Simulation summary

FeCo2Pb (space group Fm-3m, #225) by PET-OMat-S (machine-learned potential) -> formation energy 0.34 eV per atom
Mg2CdHgSe4 (space group I-42m, #121) by r2SCAN -> mean electron effective mass 0.15 electron masses
Zr2TiVN4 (space group I4/mmm, #139) by PBEsol (remark: not the ground state) -> density 6.628 g/cm³, mean distance to the nearest neighbour 2.180 Å, lattice constant a 4.400 Å, lattice constant c 8.731 Å, mean distance from the V site to its 6 nearest neighbours 2.197 Å
LaZnN (space group P42/mmc) by r2SCAN -> volume 18.2 Å³ per atom
ordered CdS0.5Te0.5 (space group P3m1, #156) by PBEsol (remark: without LO-TO splitting) -> highest zone-center phonon frequency 281 cm⁻¹
WGe2 (space group I4/mmm), -2% biaxial strain in the (001) plane by OFR2 -> density of states within about 0.2 eV of the Fermi level 0.285 states/eV per atom, mean Fermi velocity 4.827 10⁵ m/s, energy relative to the unstrained cell 18.06 meV/atom, mean in-plane stress, positive in tension -8.925 GPa
HfZrN2O (space group I4mm, #107) by MACE-MPA-0 (machine-learned potential) -> elastic constant C44 17.15 GPa, Poisson's ratio (Hill average) 0.390, longitudinal speed of sound in a polycrystal 5.370 km/s, transverse speed of sound in a polycrystal 2.284 km/s, elastic Debye temperature 294.2 K
Ti3CoPt2Ge3 (space group R32, #155) by PBEsol+DMFT -> largest lasting moment of a d shell in the paramagnet 0.198 μB, largest instantaneous moment of a d shell 1.632 μB, mass enhancement of the quasiparticles 1.252
InGa2Sb3 (space group Cmc2_1, #36) by B1WC -> calculated band gap 0.38 eV
InSi2 (space group R-3m), on the lattice of InGa2 by PBEsol -> resistivity times mean free path, ρλ (in the basal plane) 11.30 10⁻¹⁶ Ω m², resistivity times mean free path, ρλ (along c) 9.330 10⁻¹⁶ Ω m²
3R beta-CuCNS (space group R3m) by PBEsol -> static dielectric constant 5.7
SiS2 (space group Pna2_1, #33) by SCAN+rVV10 -> volume 21.5 Å³ per atom [experimental value: SiS2 (I-42d): volume = 21.34 Å³/atom (diffraction)]
ordered Mg0.75Zn0.25O (space group C2/m, #12), ε_biax = +1.6% in the (010) plane, all other strains zero by PET-OMat-S (machine-learned potential) -> energy relative to the unstrained cell 5.719 meV/atom, mean in-plane stress, positive in tension 5.636 GPa
CrGe2 (space group P6_222, #180) by CHGNet 0.3.0 (machine-learned potential) -> lowest optical phonon at the zone centre (negative if imaginary) 37.06 cm⁻¹
PdAl (space group Pm-3m), on the lattice of PdCu by WC -> density of states within about 0.2 eV of the Fermi level 0.294 states/eV per atom, mean Fermi velocity 10.29 10⁵ m/s
K3Ag3P2 (space group R-3m, #166) by MACE-MPA-0 (machine-learned potential) -> lowest optical phonon at the zone centre (negative if imaginary) 49.53 cm⁻¹
chalcopyrite CdSiP2, +1% biaxial strain parallel to (100) by r2SCAN -> energy relative to the unstrained cell 1.602 meV/atom, mean in-plane stress, positive in tension 1.199 GPa
InGa5P6 (space group P31m, #157) by LDA -> hole mass (harmonic mean over directions) 0.211 m_e
zinc-blende SiGe (space group F-43m), +1.5% shear strain between [001] and [110] by vdW-DF3-opt2 -> energy relative to the unstrained cell 1.038 meV/atom, shear stress 1.031 GPa
Pd4AuSn (space group C2) by HSE06 -> formation energy -0.45 eV per atom
Cu2ZrP2 (space group P-3m1, #164), under uniaxial strain of +1.5% in the [0001] direction by LDA (remark: without LO-TO splitting) -> highest zone-center phonon frequency 359 cm⁻¹
In3AlP2Sb2 (space group Pmm2) by evGW0@r2SCAN -> calculated smallest direct gap 0.777 eV
Cs2RbAsF6 (space group Fm-3m) by HSE06 -> volume 21.5 Å³ per atom
LaIn2Ge2 (space group P-3m1) by PBEsol -> bulk modulus 61 GPa